When IrEuK2O6 [Fm-3m] is calculated with DFT-HSE06, the computed smallest valence-to-conduction band separation at the same k-point is 0.60 eV. We ran DFT-HSE06 on VTiBa2S6 [P-3m1] and found that its computed smallest valence-to-conduction band separation at the same k-point is 1.03 eV. When CoGa2TeO6 [C2/c] is calculated with DFT-HSE06, the computed smallest valence-to-conduction band separation at the same k-point is 4.13 eV and the computed fundamental gap including spin–orbit effects is 4.01 eV. In experiments on VPrO4 (I41/amd), the band gap is 3.06 eV (optical absorption). When VPrO4 [I4_1/amd] is calculated with DFT-HSE06 (remark: 4f levels left out), the computed smallest valence-to-conduction band separation at the same k-point is 4.53 eV. We ran DFT-HSE06 on Rb2P2S6 [Immm] and found that its computed smallest valence-to-conduction band separation at the same k-point is 2.76 eV and its computed fundamental gap including spin–orbit effects is 2.74 eV. We ran DFT-HSE06 on CoCu2B2O6 [P2_1/c] and found that its computed smallest valence-to-conduction band separation at the same k-point is 3.11 eV. When Sr3Ga3TaSi2O14 [P321] is calculated with GW (G0W0@r2SCAN), the computed smallest valence-to-conduction band separation at the same k-point is 6.75 eV, the Z factor at the valence band edge is 0.78, the quasi-particle pole strength at the conduction band bottom is 0.84, the computed fundamental gap including spin–orbit effects is 6.68 eV and the computed direct band gap with SOC is 6.74 eV. When Fe2Ba2O5 [C2/c] is calculated with DFT-HSE06, the computed smallest valence-to-conduction band separation at the same k-point is 4.44 eV. When LiGaN4H8 [P2_1/c] is calculated with DFT-HSE06, the computed smallest valence-to-conduction band separation at the same k-point is 4.80 eV and the computed fundamental gap including spin–orbit effects is 4.80 eV. We ran DFT-HSE06 on MgTe2F10 [Ibam] and found that its computed smallest valence-to-conduction band separation at the same k-point is 6.94 eV, its computed fundamental gap including spin–orbit effects is 6.62 eV and its computed direct band gap with SOC is 6.86 eV. When Ag2NaCs3As2 [Pm] is calculated with r2SCAN+rVV10, the computed smallest valence-to-conduction band separation at the same k-point is 1.20 eV. We ran DFT-HSE06 on C11H10O4 [P-1] and found that its computed smallest valence-to-conduction band separation at the same k-point is 3.66 eV and its computed fundamental gap including spin–orbit effects is 3.58 eV. We ran DFT-HSE06 on C9H11Cl3N6Pt [P2_1/m] and found that its computed smallest valence-to-conduction band separation at the same k-point is 3.64 eV, its computed fundamental gap including spin–orbit effects is 3.69 eV and its computed direct band gap with SOC is 3.69 eV. We ran DFT-HSE06 on K4Eu2UGe4O16 [P-1] and found that its computed smallest valence-to-conduction band separation at the same k-point is 3.61 eV. When Ce2Ge3O9 [P-1] is calculated with r2SCAN+U, the computed smallest valence-to-conduction band separation at the same k-point is 1.27 eV. We ran DFT-HSE06 on WPuRbO6 [Imma] and found that its computed smallest valence-to-conduction band separation at the same k-point is 2.37 eV. When KMnCO7P [P2_1] is calculated with DFT-HSE06, the computed smallest valence-to-conduction band separation at the same k-point is 3.49 eV. As measured, CuBiP2Se6 (P-31c) has a band gap of 1.2 eV (powder, 295 K, diffuse reflectance). We ran DFT-HSE06 on CuBiP2Se6 [R-3] and found that its computed smallest valence-to-conduction band separation at the same k-point is 2.01 eV, its computed fundamental gap including spin–orbit effects is 1.44 eV and its computed direct band gap with SOC is 1.63 eV. We ran r2SCAN+rVV10 on Cs4IBr3 [Cmmm] and found that its computed smallest valence-to-conduction band separation at the same k-point is 4.51 eV and its computed fundamental gap including spin–orbit effects is 4.26 eV. As measured, Ar (Fm-3m) has a band gap of 14.2 eV (exciton series limit in absorption and reflection). As measured, Ar (solid) has a band gap of 14.2 eV (ionization to conduction band bottom). When hcp Ar [P6_3/mmc] is calculated with DFT-HSE06, the computed smallest valence-to-conduction band separation at the same k-point is 10.40 eV and the computed fundamental gap including spin–orbit effects is 10.34 eV. When Tl10ZnK8 [P4/nnc] is calculated with DFT-HSE06, the computed smallest valence-to-conduction band separation at the same k-point is 0.35 eV. We ran DFT-HSE06 on PbCs2I3Cl [Immm] and found that its computed smallest valence-to-conduction band separation at the same k-point is 2.51 eV, its computed fundamental gap including spin–orbit effects is 1.74 eV and its computed direct band gap with SOC is 1.74 eV. We ran DFT-HSE06 on KOsOCl4 [C2/m] and found that its computed smallest valence-to-conduction band separation at the same k-point is 1.54 eV. When IrGaYO6 [P-31c] is calculated with DFT-HSE06, the computed smallest valence-to-conduction band separation at the same k-point is 1.91 eV. When C5H3ClCuN2O2 [Pbcm] is calculated with DFT-HSE06, the computed smallest valence-to-conduction band separation at the same k-point is 2.94 eV. When HfCu2Te2Se [C2/m] is calculated with DFT-HSE06, the computed smallest valence-to-conduction band separation at the same k-point is 0.82 eV, the computed fundamental gap including spin–orbit effects is 0.37 eV and the computed direct band gap with SOC is 0.73 eV. We ran DFT-HSE06 on C26H28N6O4S2 [P-1] and found that its computed smallest valence-to-conduction band separation at the same k-point is 3.82 eV and its computed fundamental gap including spin–orbit effects is 3.80 eV. We ran DFT-HSE06 on MoFeSbO6 [P4_2nm] and found that its computed smallest valence-to-conduction band separation at the same k-point is 1.33 eV. When NpAgNaCl6 [P-31c] is calculated with r2SCAN+U, the computed smallest valence-to-conduction band separation at the same k-point is 1.94 eV and the computed fundamental gap including spin–orbit effects is 1.81 eV. When Ag2KRbBr4 [I222] is calculated with DFT-HSE06, the computed smallest valence-to-conduction band separation at the same k-point is 3.37 eV and the computed fundamental gap including spin–orbit effects is 2.57 eV. When CdIn2I2Cl2 [C2/m] is calculated with r2SCAN+rVV10, the computed smallest valence-to-conduction band separation at the same k-point is 2.37 eV and the computed fundamental gap including spin–orbit effects is 2.28 eV. We ran DFT-HSE06 on Rb2OsF8 [Imm2] and found that its computed smallest valence-to-conduction band separation at the same k-point is 3.31 eV, its computed fundamental gap including spin–orbit effects is 2.92 eV and its computed direct band gap with SOC is 2.94 eV.